DFT results

Crystal, Symmetry, System, Method, Magnetization M [μB per atom], experiment
hcp Co, P63/mmc, -, GGA-PBEsol, 1.62, saturation moment per atom 1.7 μB (hcp)
NiAg, Pm-3m, -, DFT-LDA, 0.07, -
Fe3Sn, P6_3/mmc, ↑↓↑↓ spin stacking of (0001) planes, PW91, 0.00, "Fe3Sn (P63/mmc): net moment 1.7 μB/atom (at 2 K, by SQUID magnetometry, on a single crystal)"
CoPt, P4/mmm, on the lattice of PdPt, GGA-PBEsol, 1.19, unstrained CoPt (P4/mmm): net moment 1.2 μB/atom